Calculated properties

compound & space group & theory & result & experiment \\
\hline
MnHoCsCl₆ & P312 & r²SCAN+U+rVV10 & net magnetic moment excluding 4f moments 5 μB per formula unit; magnetization μ₀M without 4f moments 0.20 T & - \\
Ca4CoO6 & R-3c & r²SCAN+U shifted to the HSE06 gap & direct absorption edge (α = 1 μm⁻¹) 3.17 eV; calculated excess of the optical onset over the energy gap 0.15 eV; direct absorption edge (α = 10 μm⁻¹) 3.35 eV; optical absorption coefficient for vertical transitions at a wavelength of 589 nm 0.00 per μm; theoretical maximum power conversion efficiency of a 0.5 μm thick solar cell from direct absorption 3.0 % & - \\
PdRhYCa & P4mm & DFT (r2SCAN) & V/N 20.8 A^3/atom & - \\
ScBa₂O₃Cl & P4/nmm & DFT (r2SCAN) & me* (DOS) 0.67 m₀; effective density of states in the conduction band at 300 K 1.4e+19 per cm³; CB1–CB2 separation 0.37 eV; effective mass of holes 2.4 m₀; density of states effective mass of holes 4.3 m₀; valence-band effective DOS at 300 K 2.2e+20 per cm³ & - \\
Ce₂LiNaS₄ & Imma & DFT (r2SCAN) & nearest-neighbour Ce–S distance 2.85 Å; nearest-neighbour Li–S distance 2.91 Å; nearest-neighbour Na–S distance 2.93 Å & - \\
pyrochlore Rh₂Y₂O₇ & - & DFT (r2SCAN) & μ_0M_s 0.18 T; spin polarization of the density of states at the Fermi level -100 % & - \\
SnPd₂LaSb & P4/nmm & DFT (r2SCAN) & optical absorption per unit volume of a small spherical particle in water between 400 and 700 nm 20 μm²/μm³; optical absorption per unit volume of a small spherical particle in water between 700 and 1350 nm 7.5 μm²/μm³ & - \\
Ta2V4Si3C3 & C2/c & DFT (r2SCAN) & number of electrons in occupied 5d states per Ta atom 4.0; band center ε_5d − EF of occupied Ta states -3.89 eV; number of electrons in occupied 3d states per V atom 4.0; band center ε_3d − EF of occupied V states -2.91 eV; number of electrons in occupied 3p states per Si atom 2.8; band center ε_3p − EF of occupied Si states -4.26 eV & - \\
NaScSe₂O₆ & Pnma & DFT (r2SCAN) & calculated smallest valence-to-conduction band separation at the same k-point 4.37 eV & optical gap 5.5 eV (298 K, UV-vis diffuse reflectance) \\
Na2OsF6 & P-31m & DFT (r2SCAN) & cohesive energy including spin-orbit coupling 4.13 eV/atom & - \\
CrCePb₂O₆ & P2₁/c & r²SCAN+U shifted to the HSE06 gap & RI at 589 nm (close to the ab-plane normal) 2.40; RI at 589 nm (vibration direction 3° from a) 2.79; refractive index along the b axis at 589 nm 2.83 & - \\
BiY₆As₂S₃ & C2/m & DFT (r2SCAN) & DOS at the Fermi level 0.34 per eV per atom & - \\
Al₂Be₃Si₆O₁₈ & P6/mcc & DFT (r2SCAN) & mean Bader effective charge QB of Be 1.77 e; mean Bader effective charge QB of Al 2.61 e; mean Bader effective charge QB of Si 3.36 e; mean Bader effective charge QB of O -1.71 e & - \\
BaAgMgCl6 & C2 & r²SCAN+rVV10 & electron band mass 12.00 m₀ & - \\
Ru₃La₃Sr₈O₂₁ & P1 & DFT (r2SCAN) & mh* (3° from b) 34 m₀ & - \\
Pt₂MgScSr & I-4m2 & DFT (r2SCAN) & EFG Vzz (Sr) 4.94 ×10²¹ V/m²; quadrupole asymmetry parameter for strontium 0.00; Sr quadrupolar coupling constant CQ (absolute value) 36.5 MHz; highest Sr NQR frequency 6.08 MHz; EFG Vzz (Sc) 1.96 ×10²¹ V/m²; quadrupole asymmetry parameter for scandium 0.00 & - \\